DFT results

At the HSE level, FeGa3 (P42/mnm) (+0.75% uniaxial strain along [100]) shows a volume per atom of 15.5 A^3/atom. Experimentally, unstrained FeGa3 (P42/mnm) has a volume of 16.12 Å³/atom (diffraction).
According to PET-OMat-S (machine-learned potential), Ni3CoRu4 (Imm2, no. 44) (pressurized to 10 GPa) has a volume per atom of 12.0 A^3/atom.
According to r2SCAN+D3(BJ), AgCuC8N6 (Cm, no. 8) has a volume per atom of 14.1 A^3/atom.
At the SevenNet-0 (machine-learned potential) level, AgK2Cl (Cmcm, no. 63) (remark: doubtful: it relaxed to a cell whose proportions differ from the given one's by over 8%) shows a volume per atom of 37.7 A^3/atom.
According to r²SCAN, CuFeZr3 (Fmmm, no. 69) has a volume per atom of 18.4 A^3/atom.
According to r²SCAN, Al3Cu7Ru2 (I-4m2, no. 119) (+1% (001) biaxial strain) has a volume per atom of 12.5 A^3/atom.
At the r²SCAN level, BiAu2SrF8 (P-1, no. 2) shows a volume per atom of 16.2 A^3/atom.
At the PET-OMat-S (machine-learned potential) level, Cu5AuP (P4/mmm, no. 123) shows a volume per atom of 13.6 A^3/atom.